First-principles data

1. Hf2Al3 (Fdd2): PET-OMat-S (machine-learned potential) volume 18.2 Å³ per atom
2. ordered Mg$_{0.25}$Cd$_{0.5}$Zn$_{0.25}$Te (#82): PBE+D3(BJ) volume 32.9 Å³ per atom
3. Na$_3$PS$_2$Se$_2$ (#4): vdW-DF2 volume 24.8 Å³ per atom
4. alpha-germanium(II) selenide (#62): rev-vdW-DF2 volume 23.6 Å³ per atom [experiment: volume = 22.91 Å³/atom (diffraction)]
5. LuIn3 (Pm-3m): MACE-MPA-0 (machine-learned potential) volume 24.3 Å³ per atom [experiment: volume = 23.59 Å³/atom (diffraction)]
6. CsHgI$_6$PdRb (#119): PBE volume 44.2 Å³ per atom
7. CaSO$_4$ (anhydrous calcium sulfate) (#216): PBE+D4 volume 26.1 Å³ per atom [experiment: CaSO4 (Cmcm): volume = 12.73 Å³/atom (diffraction)]
8. InN$_6$Si$_2$YZn$_2$ (#1): PBEsol volume 12.0 Å³ per atom